DFT results

PET-OMat-S+D3(BJ) (machine-learned potential) gives hafnium zirconate (P21/m) a volume of 11.2 Å³ per atom. Experiment gives unstrained SiO2 (P6222) a volume of 13.23 Å³/atom (diffraction). Tersoff (force field) gives SiO2 (P6222) (+0.8% biaxial strain in the (10-10) plane) a volume of 14.4 Å³ per atom. In the lab, ThSi2 (P6/mmm) shows a volume of 19.35 Å³/atom (diffraction). GGA-PBEsol predicts that thorium disilicide (Fm-3m) has a volume of 25.3 Å³ per atom. GGA-PBE predicts that tritin tetranitride (P31c) has a volume of 17.4 Å³ per atom.